Compound  Symmetry  System  Method  Bulk elastic modulus [GPa]  observed
ZnMnSeTe  Pm, No. 6  -  MACE-MPA-0 (machine-learned potential)  58  -
Al2AsSb  P3m1  -  DFT-PBE  56  -
Li2TaNbSe6  R3  -  SevenNet-0 (machine-learned potential)  13  -
ScAlO3 (scandium aluminum oxide)  R-3, No. 148  -  SevenNet-0 (machine-learned potential)  193  ScAlO3 (Pnma): bulk modulus 218 GPa (isothermal equation of state from diffraction to 5.2 GPa)
B2 RuSi  -  -  DFT-PBE  255  -
Al4PN3  P-43m, No. 215  -  DFT (LDA)  163  -
SnSi3C4  Amm2  -  PET-OMat-S (machine-learned potential)  178  -
intermetallic CaAu2Cd  Fm-3m, No. 225  constrained to the CaPd2Cd lattice  PET-OMat-S (machine-learned potential)  106  -